Simulation summary

formula, space group, system, method, result, observed
NiAs-type IrSb, -, (10-10) face, DFT-PBEsol, surface energy 1.05 J m⁻², -
tetragonal Li4BaPd2, #139, (100) face, DFT-r2SCAN, surface energy 0.05 J m⁻², -
chalcopyrite cadmium silicon diphosphide, -, -, DFT-HSE06, calculated band gap 2.01 eV, band gap 2.2 eV
cubic ordered Mg0.75Zn0.25O, #221, -, DFT-r2SCAN, heat of formation -2.64 eV atom⁻¹, -